First-principles data

A neutral H interstitial in Ga4As3P [P-43m] (32-atom cell, from the pure elements) was studied in SevenNet-l3i5 (machine-learned potential), where its energy of formation equals 0.80 eV. GeAs [I4mm] was studied in WC, where its theoretical band gap E_g equals 0.00 eV. In the lab, GeAs (monoclinic layered, C2/m) shows a band gap of 0.8 eV (single crystal, 77 K, scanning tunnelling spectroscopy). Within WC, a (101)-oriented film of Hg (film thickness ~12 Å) is found to have a DOS within ~0.2 eV of E_F of 0.245 states/eV per atom. Within PET-OMat-S (machine-learned potential), orthorhombic MnCoAlIn [Imma] is found to have a Hill-averaged shear modulus G_H of 46.81 GPa, an E_Hill of 122.8 GPa, a highest Γ-point phonon frequency of the simulation cell of 317.5 cm-1, a ΔH_mix relative to MnCoAl2 (P4/mmm) and MnCoIn2 (P4/mmm) of 107.3 meV atom⁻¹, an isotropic Poisson ratio (VRH) of 0.312 and a polycrystalline longitudinal elastic wave velocity v_l of 4.821 km s⁻¹.